Ta4CrFe3 (I4/mmm) by PBEsol → electronic DOS in a window of about ±0.4 eV centered on the Fermi energy 0.798 states/eV per atom, spin polarization around the Fermi energy 39.19 %, largest local spin magnetic moment μ_spin 1.003 Bohr magnetons
MoCo2Pt (#139) by TPSS → electronic DOS in a window of about ±0.4 eV centered on the Fermi energy 1.009 states/eV per atom, largest local spin magnetic moment μ_spin 1.267 Bohr magnetons
Nb2VReS8 (#44) by rVV10 → electronic DOS in a window of about ±0.4 eV centered on the Fermi energy 0.411 states/eV per atom, arithmetic mean of the Voigt and Reuss shear moduli 28.08 GPa, Young's modulus (Voigt–Reuss–Hill average) 71.99 GPa, Poisson's ratio from the Hill-averaged bulk and shear moduli 0.282
Cr3W6Mo2 (C2/m) by r2SCAN+rVV10 → electronic DOS in a window of about ±0.4 eV centered on the Fermi energy 0.618 states/eV per atom
Ti7Mo6 (#166), (0001) in-plane biaxial strain of +1.5%, no out-of-plane cell relaxation by r²SCAN → electronic DOS in a window of about ±0.4 eV centered on the Fermi energy 1.093 states/eV per atom, total energy per atom referenced to zero strain 8.789 meV per atom, direction-averaged in-plane stress σip (positive for tension) 5.982 GPa
Zr5Se8 (#166), with the lattice vectors of Zr5S8 by vdW-DF3-opt2 → electronic DOS in a window of about ±0.4 eV centered on the Fermi energy 0.386 states/eV per atom
Pd5AuAgIn5 (Cm) by SG4 → electronic DOS in a window of about ±0.4 eV centered on the Fermi energy 0.361 states/eV per atom
TiPt6Ge6 (P6/mmm) by PBEsol → electronic DOS in a window of about ±0.4 eV centered on the Fermi energy 0.667 states/eV per atom, spin polarization around the Fermi energy 11.88 %, largest local spin magnetic moment μ_spin 0.647 Bohr magnetons
SrLa2Pd9 (#166), pressurized to 8 GPa by r²SCAN → electronic DOS in a window of about ±0.4 eV centered on the Fermi energy 0.487 states/eV per atom
AgBiSb2Te4 (#69) by MS-PBEl → electronic DOS in a window of about ±0.4 eV centered on the Fermi energy 0.453 states/eV per atom
Te3As4 (#166) by HSE06+D3(BJ) (remark: doubtful: the k-mesh, or the interpolation on it, may be too coarse) → electronic DOS in a window of about ±0.4 eV centered on the Fermi energy 0.166 states/eV per atom
WV3S4Te4 (#187) by rev-vdW-DF2 → electronic DOS in a window of about ±0.4 eV centered on the Fermi energy 0.616 states/eV per atom, spin polarization around the Fermi energy -13.49 %, largest local spin magnetic moment μ_spin 0.750 Bohr magnetons
Ni4Au2CuAgPb8 (C2/m), at 2 GPa by HSE06 → electronic DOS in a window of about ±0.4 eV centered on the Fermi energy 0.422 states/eV per atom
Mo4PtNi (#10) by PBEsol → electronic DOS in a window of about ±0.4 eV centered on the Fermi energy 0.797 states/eV per atom
CrWN2 (#160), all spins aligned parallel by r2SCAN-L → electronic DOS in a window of about ±0.4 eV centered on the Fermi energy 0.420 states/eV per atom, spin polarization around the Fermi energy -25.32 %, largest local spin magnetic moment μ_spin 2.278 Bohr magnetons
Pd6AuCu2Sn3 (#47), (010) in-plane biaxial strain of -2.25%, no out-of-plane cell relaxation by optB88-vdW → electronic DOS in a window of about ±0.4 eV centered on the Fermi energy 0.435 states/eV per atom
CdPbAs2 (#40) by HSE06 → electronic DOS in a window of about ±0.4 eV centered on the Fermi energy 0.095 states/eV per atom
WOCl2 (C2/m) by r2SCAN+rVV10 → electronic DOS in a window of about ±0.4 eV centered on the Fermi energy 0.242 states/eV per atom
NbPdSi (Pnma), -2.4% biaxial strain in the (010) plane by HSEsol+SOC (remark: doubtful: the average over energy may be far from the value at the Fermi level itself, and can even change the other way) → electronic DOS in a window of about ±0.4 eV centered on the Fermi energy 0.415 states/eV per atom
perovskite YRuO3 by r²SCAN → electronic DOS in a window of about ±0.4 eV centered on the Fermi energy 0.365 states/eV per atom, spin polarization around the Fermi energy -74.20 %, largest local spin magnetic moment μ_spin 0.773 Bohr magnetons; vs experimental value: ordered moment 0.33 μB (for Ru, 1.7 K, neutron powder diffraction)
VRu2Ga (P4/mmm) by vdW-DF-cx → electronic DOS in a window of about ±0.4 eV centered on the Fermi energy 0.516 states/eV per atom
La6GeTe3S2 (#12) by LDA → electronic DOS in a window of about ±0.4 eV centered on the Fermi energy 0.429 states/eV per atom
Sc3Ag3VSe8 (#166) by LDA → electronic DOS in a window of about ±0.4 eV centered on the Fermi energy 0.368 states/eV per atom, spin polarization around the Fermi energy 63.93 %, largest local spin magnetic moment μ_spin 1.219 Bohr magnetons
InAl5As4Bi2 (#156) by r²SCAN → electronic DOS in a window of about ±0.4 eV centered on the Fermi energy 0.140 states/eV per atom, arithmetic mean of the Voigt and Reuss shear moduli 27.98 GPa, Young's modulus (Voigt–Reuss–Hill average) 72.43 GPa, C11 97.80 GPa, C12 39.04 GPa, C13 33.74 GPa
Hf4Se7Te (#156), (0001) plane strained biaxially by -3% by TASK → electronic DOS in a window of about ±0.4 eV centered on the Fermi energy 0.134 states/eV per atom
Mn2Ag2AsS6 (#12), ferromagnetic order by PBEsol → electronic DOS in a window of about ±0.4 eV centered on the Fermi energy 0.531 states/eV per atom, spin polarization around the Fermi energy -55.80 %, largest local spin magnetic moment μ_spin 1.665 Bohr magnetons
TaWNb2S8 (P3m1) by rVV10 → electronic DOS in a window of about ±0.4 eV centered on the Fermi energy 0.533 states/eV per atom, arithmetic mean of the Voigt and Reuss shear moduli 25.82 GPa, Young's modulus (Voigt–Reuss–Hill average) 67.02 GPa, C11 182.5 GPa, C12 62.42 GPa, C13 11.25 GPa
Cr2ZrS4 (#12), ferromagnetic order by PBEsol → electronic DOS in a window of about ±0.4 eV centered on the Fermi energy 0.493 states/eV per atom, spin polarization around the Fermi energy 4.59 %, largest local spin magnetic moment μ_spin 2.708 Bohr magnetons
Sc4TiMnPt6 (#164), with the lattice vectors of Sc4TiMnNi6 by BEEF-vdW → electronic DOS in a window of about ±0.4 eV centered on the Fermi energy 0.700 states/eV per atom, spin polarization around the Fermi energy -2.96 %, largest local spin magnetic moment μ_spin 2.676 Bohr magnetons
Sc6AsP2Sb3 (#12), (010) in-plane biaxial strain of -1.5%, no out-of-plane cell relaxation by r²SCAN → electronic DOS in a window of about ±0.4 eV centered on the Fermi energy 0.193 states/eV per atom, total energy per atom referenced to zero strain 6.569 meV per atom, direction-averaged in-plane stress σip (positive for tension) -3.234 GPa
Sr4CoNi3Ga8 (#8) by r2SCAN+rVV10 → electronic DOS in a window of about ±0.4 eV centered on the Fermi energy 0.526 states/eV per atom
CoSn2 (#70) by PBEsol → electronic DOS in a window of about ±0.4 eV centered on the Fermi energy 0.585 states/eV per atom